Calculated properties

When pyrochlore-type Sc2Si2O7 is calculated with HSE06, the calculated E_g (direct) is 5.700 eV.

We ran r²SCAN on Sr2SiO4 (Fddd) and found that its calculated E_g (direct) is 4.894 eV.

We ran MVS on triclinic TiAgF6 (#2) and found that its maximum site-projected spin moment is 0.671 Bohr magnetons.

We ran LDA on cubic Ca6SnS8 (#225) and found that its calculated E_g is 1.0 eV.

We ran HLE17 on monoclinic KNa2H3F6 (#12) and found that its electron effective mass is 0.69 mₑ.

We ran OFR2 on hexagonal LaFBr2 (#194) (remark: doubtful: it includes the strain energy of another functional's geometry) and found that its formation enthalpy is -3.0 eV atom⁻¹.

When Ga3AlInBi3Sb2 (P1) is calculated with PBEsol, the volume per atom is 32 Å^3/atom.

When monoclinic CuAgGe2N2O2 (#6) is calculated with MACE-MPA-0 (machine-learned potential), the transverse acoustic velocity v_T in polycrystalline form is 2.551 km/s and the elastic-constant Debye temperature T_D is 343.9 K.

When trigonal Lu2O2Te (#164) (+1% (10-10) biaxial strain) is calculated with HSE06, the lowest Γ-point phonon frequency excluding acoustic modes (imaginary reported as negative) is 96.54 cm-1.

We ran LDA on tetragonal Ba2Sr2As2O (#139) and found that its directional harmonic mean hole mass ⟨1/m_h*⟩⁻¹ is 0.215 mₑ.

We ran vdW-DF3-opt2 on tetragonal Pb4CGe3 (#115) (+1.5% (001) biaxial strain) and found that its DOS within ~0.2 eV of E_F is 0.266 states/eV per atom, its strain energy is 2.257 meV per atom and its mean in-plane stress (negative in compression) is 0.831 GPa.

When Al7P4Sb3 (R3m) (on the lattice of Ga7P4Sb3) is calculated with PET-OMAD-S (machine-learned potential), the lowest Γ-point phonon frequency excluding acoustic modes (imaginary reported as negative) is 33.64 cm-1.

When orthorhombic Ag4Cd (#71) (at the lattice parameters of Ag4Zn) is calculated with HSE06, the calculated E_g is 0.0 eV.

When monoclinic In2Ga2N3As (#8) is calculated with PET-OMat-S (machine-learned potential), the volume per atom is 17 Å^3/atom.

When Ti2WCu6 (P6/mmm) is calculated with MS2, the formation enthalpy is 0.0 eV atom⁻¹.

When tetragonal LiLa2CuO2S2 (#115) is calculated with r²SCAN, the static ε_r is 19.

When hexagonal Sc2MoB6 (#191) is calculated with PET-OMAD-S (machine-learned potential), the polycrystalline shear modulus in the Voigt-Reuss-Hill approximation is 201.1 GPa, the Hill-averaged Young's modulus is 458.2 GPa, the C11 is 532.1 GPa, the C12 is 26.76 GPa, the C13 is 121.4 GPa and the C33 is 320.1 GPa.

When hexagonal SrTe (#194) (at 4.5 gigapascals) is calculated with r²SCAN (remark: without LO-TO splitting), the top zone-centre optical mode is 182 cm-1.

When monoclinic CsMgAuSeS (#12) is calculated with LDA (remark: doubtful: it includes the strain energy of another functional's geometry), the energy of mixing ΔE_mix (reference states: CsMgAuS2 and CsMgAuSe2, both in space group Cmme) is 2.873 meV per atom.

We ran rVV10 on ZrV2S5Se (Cm) (remark: without LO-TO splitting) and found that its top zone-centre optical mode is 368 cm-1.

When AlN (Fm-3m) is calculated with AM05, the volume per atom is 8 Å^3/atom. When AlN (P63mc) is measured, the volume is 10.43 Å³/atom (diffraction).

When cubic TiAgSn (#216) (at the lattice parameters of ScAgSn) is calculated with PBEsol+SOC, the net spin moment is 0.2 Bohr magnetons per atom.

When half-Heusler HfIrSb (#216) is calculated with HSE06 (remark: doubtful: it includes the strain energy of another functional's geometry), the formation enthalpy is -1.2 eV atom⁻¹.

We ran SCAN on hexagonal YPd2Cd (#194) (at 9 gigapascals) and found that its DOS within ~0.2 eV of E_F is 0.427 states/eV per atom.

When CaMg2Ag2 (I4/mmm) (+2% biaxial strain in the (100) plane) is calculated with HSE06, the lowest Γ-point phonon frequency excluding acoustic modes (imaginary reported as negative) is 79.19 cm-1.

When hexagonal Co3Si (#194) (+2.4% uniaxial strain parallel to [0001]) is calculated with rVV10, the volume per atom is 11 Å^3/atom.

We ran MACE-MPA-0 (machine-learned potential) on Ti2NbSb (P4/mmm) and found that its polycrystalline shear modulus in the Voigt-Reuss-Hill approximation is 51.66 GPa, its Hill-averaged Young's modulus is 137.6 GPa, its C11 is 186.8 GPa, its C12 is 122.6 GPa, its C13 is 94.42 GPa and its C33 is 232.9 GPa.

When orthorhombic Cs2AgAuTiS4 (#21) (at 2 gigapascals) is calculated with HSE06, the volume per atom is 26 Å^3/atom.

When B3 BeS (-1% (110) biaxial strain) is calculated with r²SCAN, the volume per atom is 14 Å^3/atom.

When tetragonal TiGeO4 (#119) (-1% (001) biaxial strain) is calculated with r²SCAN, the calculated E_g (direct) is 3.102 eV.

We ran PBEsol on trigonal Sr3TiAl2O9 (#164) (+1% (0001) biaxial strain) (remark: without LO-TO splitting) and found that its top zone-centre optical mode is 735 cm-1.

When rhombohedral Sr2SSe (#166) is calculated with HSE06, the calculated E_g is 3.2 eV.